Simulation summary

Be1 Cu2 Se4 Sn1 [I-4, no. 82] was studied in HSE, where its calculated energy band gap equals 1.20 eV.

Al1 As3 Ca3 [Pnma, no. 62] was studied in HSE, where its calculated energy band gap equals 1.32 eV.

Within r²SCAN, CsScW2O8 [P-3m1] is found to have a calculated energy band gap of 4.64 eV.

β-Ta2H was studied in r²SCAN, where its calculated energy band gap equals 0.00 eV.

B2 Cr1 O6 Y1 [R-3, no. 148] was studied in HSE, where its calculated energy band gap equals 5.16 eV.

Na2 Nb1 O4 Rb1 [I-42m, no. 121] was studied in r²SCAN, where its calculated energy band gap equals 4.79 eV.

Al1 Ga2 N3 [Cmc2_1, no. 36] was studied in HSE, where its calculated energy band gap equals 4.07 eV. Experiment gives Al1 Ga2 N3 (alloy, P63mc) a band gap of 4.09 eV (film, photoluminescence peak).

Ga4 Hg1 Sb4 Te1 [R3m, no. 160] was studied in HSE, where its calculated energy band gap equals 0.45 eV.

Within r²SCANh, Ag4HgGe2S7 [Cc] is found to have a calculated energy band gap of 1.58 eV.

Within GGA-PBEsol, Hf4 Hg1 Rh1 [P4/mmm, no. 123] is found to have a calculated energy band gap of 0.00 eV.

LaGaSe2 [Pm] was studied in HSE, where its calculated energy band gap equals 0.93 eV.

Ba3 Ca2 O12 Sr1 W2 [P1, no. 1] was studied in HSE, where its calculated energy band gap equals 4.44 eV.

Within r²SCAN, Al1 Au2 Zr1 [Fm-3m, no. 225] is found to have a calculated energy band gap of 0.00 eV.

Ag1 Cd1 Cu1 Se4 Si1 [I-4, no. 82] was studied in DD-r²SCANH with spin-orbit coupling, where its calculated energy band gap equals 1.38 eV.

Within r²SCAN+rVV10, KLaTe2 [R-3m] is found to have a calculated energy band gap of 1.91 eV.

BaCaTi2O6 [P4/mmm] was studied in HSE, where its calculated energy band gap equals 3.32 eV.

AgZnGaSe3 [Cm] was studied in an optimally tuned hybrid with spin-orbit coupling, where its calculated energy band gap equals 1.49 eV.

Within DD-RSH-CAM with spin-orbit coupling, Ga1 N3 Sr3 [P6_3/m, no. 176] is found to have a calculated energy band gap of 1.74 eV.

C1 Cl1 N3 Nd2 [Cmmm, no. 65] was studied in HSE (remark: 4f levels left out), where its calculated energy band gap equals 2.59 eV.

Cu4 Hf1 Te4 [I-42m, no. 121] was studied in an optimally tuned hybrid with spin-orbit coupling, where its calculated energy band gap equals 2.04 eV.

Within HSEsol, Bi2 Sn3 Te6 [R-3m, no. 166] (remark: without spin-orbit coupling) is found to have a calculated energy band gap of 0.47 eV.

In5 Se7 Tl1 [P2_1/m, no. 11] was studied in G0W0 with spin-orbit coupling, where its calculated energy band gap equals 0.96 eV.

Within HSEsol, Ag1 O2 Y1 [P6_3/mmc, no. 194] is found to have a calculated energy band gap of 3.91 eV.

ScCrTeO6 [P321] was studied in HSE, where its calculated energy band gap equals 4.05 eV.

Sr3GeN3 [R-3] was studied in HSE, where its calculated energy band gap equals 0.81 eV.

Cu1 Ni1 O2 [C2/m, no. 12] was studied in r²SCAN+U, where its calculated energy band gap equals 1.53 eV. When Cu1 Ni1 O2 (phase not stated) is measured, the band gap is 2.4 eV (sol-gel film on p-Si).

Within r²SCAN, Co1 Pt2 Ti1 [P4/mmm, no. 123] is found to have a calculated energy band gap of 0.00 eV.

Within HSE, Mg3 N4 W1 [Pmn2_1, no. 31] is found to have a calculated energy band gap of 4.88 eV.

Within HSE, O5 U1 W1 [P222_1, no. 17] is found to have a calculated energy band gap of 0.32 eV.

SnIrSe [P21/c] was studied in G0W0 with spin-orbit coupling, where its calculated energy band gap equals 0.84 eV.

C5N4 [I-43m] was studied in HSE, where its calculated energy band gap equals 8.15 eV.

Within r²SCAN, K1 La1 Na1 Nb1 O5 [P4/nmm, no. 129] is found to have a calculated energy band gap of 4.05 eV.